* SiO2 (space group P6222): AFQMC cohesive energy 6.454 eV/atom; vs experimental value: cohesive energy = 1859 kJ/mol (β-quartz, 873 K, enthalpy of atomisation from thermochemical data)
* C24H18NPS (space group P-1), at 2 GPa: MACE-MPA-0+D3(BJ) (machine-learned potential) volume 9.5 Å³/atom; vs experimental value: C24H18NPS (P-1) at ambient pressure: volume = 10.67 Å³/atom (293 K, diffraction)
* Ta4TiVFe2 (space group P4/mmm): DFT-r2SCAN (remark: doubtful: a missing or small moment may come from starting with too little spin, or none) formation energy 0.01 eV/atom
* tetragonal Ag2Bi2ZrO4Se2 (space group No. 139), (001) in-plane biaxial strain of +1.5%: BEEF-vdW mean electron effective mass 0.22 m_e
* Hg2Cd6S7Se (space group P3m1), -1% biaxial strain in the (11-20) plane: DFT-PBEsol energy relative to the unstrained cell 1.220 meV/atom, mean in-plane stress, positive in tension -0.747 GPa
* monoclinic Li2CdSiS2Te2 (space group No. 5), at the lattice parameters of Li2ZnSiS2Te2: DFT-HSE06 theoretical smallest direct gap 2.999 eV
* tetragonal Ta4NbGa3 (space group No. 139): MACE-MPA-0 (machine-learned potential) elastic constant C11 169.6 GPa, elastic constant C12 208.9 GPa, elastic constant C13 140.4 GPa, elastic constant C33 221.2 GPa, elastic constant C44 75.76 GPa
* Sc3Sb2Te (space group P-3m1), on the lattice of Y3Sb2Te: OFR2 density of states within about 0.2 eV of the Fermi level 0.466 states/eV per atom
* BaTeCl (space group C2/m): SevenNet-l3i5 (machine-learned potential) (remark: doubtful: it relaxed to a cell whose proportions differ from the given one's by over 8%) formation energy -1.89 eV/atom
* cubic strontium disilicide (space group No. 212): WC lowest optical phonon at the zone centre (negative if imaginary) 58.09 cm⁻¹
* orthorhombic Gd4SnPTe2 (space group No. 74), C2/m chemical order, 62% hetero-pairs: DFT-HSE06 net magnetic moment 3.54 μB/atom
* tetragonal Nb4VC4 (space group No. 87), at the lattice parameters of Nb4ZrC4: DFT-PBEsol net magnetic moment 0.10 μB/atom
* monoclinic osmium(VIII) oxide (space group No. 15), at 1.5 GPa: HSE06+D3 volume 15.4 Å³/atom; vs experimental value: OsO4 (C2) at ambient pressure: volume = 16.43 Å³/atom (diffraction)
* trigonal Hg2MgSeTe2 (space group No. 156), at the lattice parameters of Hg2CdSeTe2: DFT-HSE06 theoretical band gap 0.54 eV
* orthorhombic NaNCO (space group No. 63): rVV10 bulk modulus 32 GPa
* tetragonal Ti2Co4GaAl (space group No. 123): MACE-MPA-0 (machine-learned potential) formation energy -0.48 eV/atom